| formula | symmetry | case | theory | remark | result | experimental value |
|---|---|---|---|---|---|---|
| AlN | F-43m | (110) surface, 15.5 Å film | PBEsol | - | ionization energy 5.7 eV | AlN (P63mc): ionisation energy 9.5 eV (air-exposed epitaxial film, unchanged after sputter and anneal, synchrotron ARUPS) |
| graphite (C) | P6_3/mmc, no. 194 | silicon at a substitutional site (Si_C) (site 1 of 2), 1 in every 36 substituted | LDA | doubtful: it includes the strain energy of another functional's geometry | substitution energy 4.0 eV | - |
| Ni2GaBi | Pmn2_1, no. 31 | (1 0 0) facet, thickness t = 6.1 Å | PBE | - | surface energy 0.9 J/m2 | - |
| Ni6CuInAu4 | Pmm2, no. 25 | - | PBEsol | - | density of states within about 0.4 eV of the Fermi level 0.876 states/eV per atom | - |
| Pt3Hg | Pm-3m, no. 221 | (1 1 1) facet, thickness t = 11.6 Å | PBEsol | - | calculated band gap 0.0 eV | - |
| LaTe2 | Pma2, no. 28 | (1 0 0) facet, thickness t = 20.3 Å | MS2 | - | work function 4.4 eV | - |
| B1 PbSe | - | neutral lead vacancy defect (Vac_Pb), simulation box of 32 atoms | rev-vdW-DF2 | doubtful | net spin moment of the cell 0.227 μB; largest spin moment on one atom 0.011 μB | - |
| TaIrSi | Pnma | - | PBEsol | - | volume 15 Å³/atom | volume 14.64 Å³/atom (diffraction) |
| Ba2SrPbO | P4/mmm, no. 123 | - | MACE-MPA-0 (machine-learned potential) | - | bulk modulus 38 GPa | - |
| TiW2 | C2/m, no. 12 | (1 0 0) facet, thickness t = 7.8 Å | LDA | doubtful: it includes the strain energy of another functional's geometry | surface energy 3.3 J/m2 | - |
| TaWMoP3 | P3m1, no. 156 | - | PET-OMat-S (machine-learned potential) | - | lowest optical phonon at the zone centre (negative if imaginary) 120.5 cm⁻¹ | - |
| WGeSi | Cmcm, no. 63 | (0 1 0) facet, thickness t = 16.1 Å | PBE | - | mean distance to the nearest neighbour 2.617 Å; distance between the film's outermost nuclei 15.32 Å; shortest distance between two atoms 2.483 Å | - |
| YSeH | P-6m2, no. 187 | (11-20) facet, thickness t = 7.6 Å | PW91 | - | electron affinity 3.3 eV | - |
| ordered Ge0.5Si0.5O2 | P2_1/c, no. 14 | neutral silicon on the germanium site (Si_Ge), 36-atom cell, μ_i = μ_i(pure element) | SevenNet-0+D3(BJ) (machine-learned potential) | - | formation energy -3.0 eV | - |
| ScTaO4 | I41md | W substituting for Ta, 1 in 6 | PBEsol | - | net spin moment of the cell 1 μB | - |
| monoclinic Ga2O3 | - | substitutional nitrogen impurity at the oxygen site (N_O) (site 3 of 3), with 16.7% nitrogen | LDA | - | net spin moment of the cell 1 μB; largest spin moment on one atom 0.297 μB | - |